DFT results

Q: What does GGA-PBEsol give for Ti2ZnSn [C2/m]?
A: The density of electronic states g(E) within roughly 0.4 eV on either side of the Fermi level is 0.798 states/eV per atom.

Task: estimate the OFR2 result for 1T-palladium diselenide (+2% uniaxial strain along [0001]).
Answer: computed Eg 0.00 eV
Experimentally, unstrained PdSe2 (layered pentagonal, Pbca) has a band gap of 0.49 eV (300 K, photoconductor spectral response).

Task: estimate the GGA-PBEsol result for SnGe [P3m1].
Answer: atomic volume 28.8 A^3/atom

Q: What does GGA-PBEsol give for TaWMo2 [C2/m]?
A: The ΔEf is -0.09 eV/atom.

Q: What does r²SCAN give for Cr5FeIr2N2 [I4/mmm] (remark: doubtful: the cells may be in different spin or electronic states, so their differences needn't come from the stated change)?
A: The atomic volume is 11.7 A^3/atom.

Task: estimate the MACE-MPA-0 (machine-learned potential) result for SrIrCuZn [R3m].
Answer: atomic volume 21.8 A^3/atom

Q: What does PET-OMAD-S (machine-learned potential) give for TiIr2In [I4/mmm]?
A: The ΔEf is -0.55 eV/atom.

Task: estimate the MS-PBEl result for Ta3Fe3Ni3Al2Ga [Imm2].
Answer: density of electronic states g(E) within roughly 0.4 eV on either side of the Fermi level 0.329 states/eV per atom, spin polarisation of the electronic states near the Fermi level 39.21 % and largest local magnetic moment (spin contribution) 1.353 Bohr magnetons

Q: What does GGA-PBEsol give for MgZrRhIn [F-43m]?
A: The atomic volume is 18.2 A^3/atom.

Task: estimate the r²SCAN result for Ti6Al2InN3 [C2/m].
Answer: computed Eg 0.00 eV

Task: estimate the PET-MAD-S 1.6 (machine-learned potential) result for Mg5PdSn [P4/mmm].
Answer: bulk modulus K 51 GPa

Q: What does GGA-PBEsol give for InGa2Te2 [R3m]?
A: The lowest zone-centre optic mode frequency (negative when imaginary) is 65.88 cm-1.

Task: estimate the BEEF-vdW result for WIr7 [Fm-3m].
Answer: atomic volume 14.8 A^3/atom

Task: estimate the r²SCAN result for La3LuS6 [P3m1] (remark: without LO-TO splitting).
Answer: highest phonon wavenumber at q = 0 (without LO–TO splitting) 292 cm-1

Task: estimate the BEEF-vdW result for MgBeGe2As4 [I-4].
Answer: atomic volume 23.2 A^3/atom

Q: What does GGA-PBEsol give for Rb2Na2Mg3ZnAs4 [Fmm2] (remark: doubtful)?
A: The static εr is 15.4.

Q: What does GGA-PBEsol give for Cd4S3Te [Cm] (-1.5% uniaxial strain along [100], other dimensions held)?
A: The ΔE vs. the undeformed cell is 1.475 meV/atom and the stress along the uniaxial loading direction (positive for tension) is -1.177 GPa.

Task: estimate the r²SCAN result for Ga4Al2Sb3As3 [P-4m2].
Answer: average electron effective mass 0.06 mₑ

Task: estimate the GFN1-xTB (tight binding) result for GaAlP2 [R-3m] (+3% biaxial strain in the (0001) plane) (remark: without LO-TO splitting).
Answer: highest phonon wavenumber at q = 0 (without LO–TO splitting) 405 cm-1

Q: What does SOGGA give for SrZnCdGeSi [C2]?
A: The density of electronic states g(E) within roughly 0.4 eV on either side of the Fermi level is 0.277 states/eV per atom.

Task: estimate the PBEsol+SOC result for Pb2MnO2Cl2 [I4/mmm].
Answer: density of electronic states g(E) within roughly 0.2 eV on either side of the Fermi level 0.170 states/eV per atom, largest local magnetic moment (spin contribution) 4.201 Bohr magnetons and maximum absolute m_orb over all atomic sites 0.002 Bohr magnetons

Task: estimate the rev-vdW-DF2 result for MnCo3B2 [Fmm2].
Answer: magnetization M 0.89 Bohr magnetons per atom

Task: estimate the HSE result for NaCd2InBr6 [R3].
Answer: elastic constant C44 6.79 GPa, maximum zone-centre vibrational frequency of the computational cell 165.8 cm-1, polycrystalline Poisson's ratio ν (Hill average) 0.379, vL (polycrystal) 2.776 km/s, polycrystalline shear wave velocity 1.224 km/s and Debye temperature (elastic) 130.6 K

Q: What does revTPSS give for LiNiP [P4/nmm] (remark: doubtful: the cell isn't fully relaxed)?
A: The ΔEf is -0.60 eV/atom.